Ag2FCl [P4/mmm] by PBE+D3(BJ) -> volume per atom 18.2 Å3/atom
rock-salt KCl [Fm-3m] by PET-MAD-S 1.6 (machine-learned potential) (remark: without LO-TO splitting) -> ω$_{max}$(Γ) 147 1/cm; vs experiment: highest zone-centre phonon 145.4 cm⁻¹